Computed values

Ni₅Ta (F4̄3m), uniaxial strain ∥ [111]: +2.4%; HSE06; lowest Γ-point phonon frequency excluding acoustic modes (imaginary reported as negative) 107.8 1/cm
AuCs₂Cl (R3̄m); r²SCAN; lowest Γ-point phonon frequency excluding acoustic modes (imaginary reported as negative) 46.32 1/cm
TlCs₄Cl₅ (I4), +2.4% strain along [100], no Poisson relaxation; PBEsol; lowest Γ-point phonon frequency excluding acoustic modes (imaginary reported as negative) 29.47 1/cm; average high-frequency dielectric constant 2.737; n_∞ (orientational average) 1.654
Rb₂LiTeF (P4/mmm); PBEsol; formation energy from the elements -1.52 eV atom⁻¹
Mg₃Te₂S (Cc), ε_biax = +1.5% in the (001) plane, all other strains zero; HSE06; calculated min. direct gap 2.986 eV
Bi₂BaS₆ (P3̄1m); HISS; calculated electronic band gap 1.18 eV
ordered MgMnSi₀.₇₅Ge₀.₂₅ (I4mm), uniaxial strain ∥ [110]: +1%; HSE06 (remark: not the ground state); net magnetization 1.36 μB per atom
Pt₅Ir (C2/m); HSE06; formation energy from the elements 0.03 eV atom⁻¹
AlLuIn₂S₆ (R3); r²SCAN; static relative permittivity 17.8
HfZr2Pd (P4/mmm); r²SCAN (remark: doubtful); ħω_p,c 3.608 eV; ρ × λ parallel to the c axis 14.28 10⁻¹⁶ Ω m²
PdNiP (P-62m); r²SCAN; formation energy from the elements -0.47 eV atom⁻¹
PdPbCl6 (R-3m); DD-r²SCANH; calculated min. direct gap 2.251 eV
1T-SnSe2 (P-3m1), +2.25% uniaxial strain along [1-100]; HSE12; calculated min. direct gap 1.940 eV [measured: unstrained SnSe2 (P-3m1): smallest direct gap = 1.62 eV (optical measurement)]
WTeCl4 (P-1); HSE06+D3(BJ); calculated min. direct gap 1.490 eV; orientationally averaged effective hole mass (harmonic average) 1.279 m0; Hill-averaged shear modulus G_H 7.17 GPa; Hill Young's modulus E_H 18.16 GPa; Poisson's ratio ν_H in the Hill approximation 0.267
Sn₃S₂Se₂Te₂ (P3m1); rVV10; lowest Γ-point phonon frequency excluding acoustic modes (imaginary reported as negative) 17.81 1/cm
Sb₂SnSe₅ (P1), ε_biax = -2.4% in the (001) plane, all other strains zero; rVV10; lowest Γ-point phonon frequency excluding acoustic modes (imaginary reported as negative) 34.68 1/cm
InIrZrMg (F4̄3m), +3% strain along [110], no Poisson relaxation; PBEsol (remark: without LO-TO splitting); top zone-centre optical mode 294 1/cm
MgBa₂S₂Br₂ (I4/mmm); r²SCAN+D3(BJ); V/N 28.8 A^3/atom
BiAgCd (P6₃mc); PET-OMAD-S (machine-learned potential) (remark: without LO-TO splitting); top zone-centre optical mode 128 1/cm
ZnMnV (I4mm); HSE06; calculated electronic band gap 0.00 eV
HfNiP (P-6m2), -2.4% biaxial strain in the (0001) plane; r²SCAN; relative change in the (0001) interplanar spacing 2.146 %
CaCu2C2 (Fddd), on the lattice of CaRu2C2; r²SCAN; electron-phonon coupling constant λ 1.029; electron mean free path at 300 K 2.222 nm
YSbV2O8 (P2); HSE06 (remark: without LO-TO splitting); top zone-centre optical mode 985 1/cm
ordered In₀.₇₅Al₀.₂₅P₀.₅As₀.₅ (C2); HSE06; calculated electronic band gap 1.46 eV